compound & space group & system & functional & theoretical minimum direct band gap [eV] & experimental value \\
\hline
ordered Hg0.25Cd0.75S0.5Se0.5 & P3m1 & biaxially strained by +1% in the (0001) plane & DFT-PBE & 0.198 & - \\
ordered AlP0.5As0.5 & P3m1 & - & HSE06@PBE & 2.990 & - \\
Zr2HfBa3O9 & P4/mmm & using the Ba3HfTi2O9 cell parameters & DFT-r2SCAN & 4.050 & - \\
ordered InP0.6As0.4 & R3m & - & r²SCAN+D3(BJ) & 0.582 & InP0.6As0.4 (alloy, F-43m): band gap = 0.93 eV (film, 4 K, photoluminescence) \\
α-cristobalite SiO2 & P43212 & - & SCAN & 5.985 & SiO2 (P42/mnm): optical gap = 8.75 eV (single crystal, 290 K, optical absorption threshold) \\
InGa3N4 & Cm & +0.5% biaxial strain in the (100) plane & HSE06@PBE & 1.917 & In0.25Ga0.75N (alloy, wurtzite, P63mc): band gap = 2.71 eV (film, spectroscopic ellipsometry) \\
Sc2Ge2Se5 & P-3m1 & - & rev-vdW-DF2 & 0.778 & - \\
ordered Mg0.5Zn0.5GeO3 & R3 & - & DFT-HSE06 & 5.011 & - \\